When monoclinic GePdS₄ (C2/m) is calculated with r²SCAN+D3(BJ) (remark: without LO-TO splitting), the highest phonon wavenumber at q = 0 (without LO–TO splitting) is 362 cm⁻¹.

We ran GGA-PBEsol on RbLiSO4 (F-43m) (remark: without LO-TO splitting) and found that its highest phonon wavenumber at q = 0 (without LO–TO splitting) is 1120 cm⁻¹.

We ran HSE12s on Sr3In2O5Se (P4/mmm) (on the lattice of Ba3In2O5Se) (remark: without LO-TO splitting) and found that its highest phonon wavenumber at q = 0 (without LO–TO splitting) is 677 cm⁻¹.

When tetragonal AgAsCaO₄ (I4̄) is calculated with r²SCAN (remark: without LO-TO splitting), the highest phonon wavenumber at q = 0 (without LO–TO splitting) is 816 cm⁻¹.

We ran r²SCAN on cubic Co₂FeSi (Fm3̄m) (remark: without LO-TO splitting) and found that its highest phonon wavenumber at q = 0 (without LO–TO splitting) is 331 cm⁻¹.

When tetragonal B₂CIr₂La (I4/mmm) is calculated with GGA-PBEsol (remark: without LO-TO splitting), the highest phonon wavenumber at q = 0 (without LO–TO splitting) is 1207 cm⁻¹.

When tetragonal Au₂CuLa (I4/mmm) is calculated with HSE (remark: without LO-TO splitting), the highest phonon wavenumber at q = 0 (without LO–TO splitting) is 133 cm⁻¹.

We ran r²SCAN on CuZnScSe3 (Cm) (on the lattice of CuZnGaSe3) (remark: without LO-TO splitting) and found that its highest phonon wavenumber at q = 0 (without LO–TO splitting) is 319 cm⁻¹.

When rhombohedral Ba₂BiO₆Sc (R3̄) ((0001) plane strained biaxially by +1%) is calculated with GGA-PBEsol (remark: without LO-TO splitting), the highest phonon wavenumber at q = 0 (without LO–TO splitting) is 681 cm⁻¹.

We ran GGA-PBEsol on rhombohedral As₆In₇Sb (R3m) (remark: without LO-TO splitting) and found that its highest phonon wavenumber at q = 0 (without LO–TO splitting) is 220 cm⁻¹.

When hexagonal Ni₃YZn₂ (P6/mmm) is calculated with GGA-PBEsol (remark: without LO-TO splitting), the highest phonon wavenumber at q = 0 (without LO–TO splitting) is 312 cm⁻¹.

When tetragonal AgBiF₄ (I4₁/amd) (under biaxial strain of +2.4% in the (001) plane, other dimensions fixed) is calculated with PET-MAD-S 1.6 (machine-learned potential) (remark: without LO-TO splitting), the highest phonon wavenumber at q = 0 (without LO–TO splitting) is 407 cm⁻¹.

We ran GGA-PBEsol on cubic GaNSc₃ (Pm3̄m) (remark: without LO-TO splitting) and found that its highest phonon wavenumber at q = 0 (without LO–TO splitting) is 541 cm⁻¹.

When B11 TiAg (P4/nmm) (+1.6% uniaxial strain along [110]) is calculated with MACE-MPA-0 (machine-learned potential) (remark: without LO-TO splitting), the highest phonon wavenumber at q = 0 (without LO–TO splitting) is 280 cm⁻¹.

We ran r²SCAN on InAlBAs3 (Cm) (remark: without LO-TO splitting) and found that its highest phonon wavenumber at q = 0 (without LO–TO splitting) is 596 cm⁻¹.

When rhombohedral CS₁₄ (R3̄m) (P = 3 GPa) is calculated with r²SCAN+D3(BJ) (remark: without LO-TO splitting), the highest phonon wavenumber at q = 0 (without LO–TO splitting) is 1552 cm⁻¹.

We ran MACE-MPA-0 (machine-learned potential) on monoclinic Al₂As₃B₂Sb (Cm) (remark: without LO-TO splitting) and found that its highest phonon wavenumber at q = 0 (without LO–TO splitting) is 418 cm⁻¹.

We ran GGA-PBEsol on CuInTe2 (I-42d) (-2% uniaxial strain along [100]) (remark: without LO-TO splitting) and found that its highest phonon wavenumber at q = 0 (without LO–TO splitting) is 183 cm⁻¹.

When zinc-blende manganese telluride is calculated with HSE (remark: without LO-TO splitting), the highest phonon wavenumber at q = 0 (without LO–TO splitting) is 178 cm⁻¹. In the lab, MnTe (F-43m) shows a highest zone-centre phonon of 190 cm⁻¹ (film, 17 K, Raman scattering).

We ran r²SCAN+D3(BJ) on trigonal InTe (indium monotelluride) (P3̄m1) (remark: without LO-TO splitting) and found that its highest phonon wavenumber at q = 0 (without LO–TO splitting) is 205 cm⁻¹.

When rhombohedral AlLuO₆Y₂ (R3̄) is calculated with PET-OMat-S (machine-learned potential) (remark: without LO-TO splitting), the highest phonon wavenumber at q = 0 (without LO–TO splitting) is 662 cm⁻¹.

We ran HSE on tetragonal CuHfSi₂ (P4/nmm) ((001) plane strained biaxially by +2.4%) (remark: without LO-TO splitting) and found that its highest phonon wavenumber at q = 0 (without LO–TO splitting) is 338 cm⁻¹.

When PbGe2 (Imm2) is calculated with GGA-PBEsol (remark: without LO-TO splitting), the highest phonon wavenumber at q = 0 (without LO–TO splitting) is 244 cm⁻¹.

We ran GGA-PBEsol on trigonal AlGa₃P₂Sb₂ (P3m1) (remark: without LO-TO splitting) and found that its highest phonon wavenumber at q = 0 (without LO–TO splitting) is 411 cm⁻¹.

When tetragonal Cu₂GaSe₄Y (I4̄2m) is calculated with N12 (remark: without LO-TO splitting), the highest phonon wavenumber at q = 0 (without LO–TO splitting) is 242 cm⁻¹.

We ran r²SCAN on orthorhombic Co₅V (Cmmm) (remark: doubtful; without LO-TO splitting) and found that its highest phonon wavenumber at q = 0 (without LO–TO splitting) is 260 cm⁻¹.

When 3R graphite (carbon) (shear strain of +3.38% between the [11̄00] and [112̄0] directions) is calculated with DFT-LDA (remark: without LO-TO splitting), the highest phonon wavenumber at q = 0 (without LO–TO splitting) is 1609 cm⁻¹. In the lab, unstrained C (diamond, Fd-3m) shows a highest zone-centre phonon of 1332 cm⁻¹ (single crystal, T2g, Raman).

When monoclinic Ba₃Ge₂Se₈Sr (Pm) is calculated with GGA-PBEsol (remark: without LO-TO splitting), the highest phonon wavenumber at q = 0 (without LO–TO splitting) is 289 cm⁻¹.

When trigonal Ag₂AlSc₃ (P3̄m1) is calculated with GGA-PBEsol (remark: without LO-TO splitting), the highest phonon wavenumber at q = 0 (without LO–TO splitting) is 293 cm⁻¹.

We ran r²SCAN+D3(BJ)-ATM on cubic Ba₂GaO₆Ta (Fm3̄m) (remark: without LO-TO splitting) and found that its highest phonon wavenumber at q = 0 (without LO–TO splitting) is 795 cm⁻¹.

When fluorite-type PtSn₂ (Fm3̄m) ((111) plane strained biaxially by -1%) is calculated with PET-OMAD-S (machine-learned potential) (remark: without LO-TO splitting), the highest phonon wavenumber at q = 0 (without LO–TO splitting) is 144 cm⁻¹.

When tetragonal IrNbW₂ (P4₂/mmc) is calculated with SevenNet-l3i5 (machine-learned potential) (remark: without LO-TO splitting), the highest phonon wavenumber at q = 0 (without LO–TO splitting) is 305 cm⁻¹.